Computed values

PbPt₂I₆ in I4/mcm | r2SCAN+rVV10 | density ρ 6.80 g/cc | E_coh per atom 2.95 eV atom⁻¹
Pt₉Pb in I4/mmm | r²SCAN | elastic shear modulus 44 GPa | Young modulus 124 GPa
SrP in P-62m | HSEsol | atomic volume 28 Å³/atom [observed: volume = 28.14 Å³/atom (diffraction)]
Ti₂Be₃Ga in R-3m, without spin polarization | r²SCAN | incompressibility 135 GPa
Cs2TlAgBr6 in Fm-3m | r²SCAN | incompressibility 27 GPa
PbSe in P4/m | r2SCAN+rVV10 | atomic volume 31 Å³/atom [observed: PbSe (Fm-3m): volume = 28.67 Å³/atom (298 K, diffraction)]
cubic Na₂WO₄ | GGA-PBE | enthalpy of formation -2.2 eV atom⁻¹ [observed: formation enthalpy = -1541.8 kJ/mol (cubic, 298 K)]
TlMoCl₄ in C2/m | r2SCAN+rVV10 | atomic volume 25 Å³/atom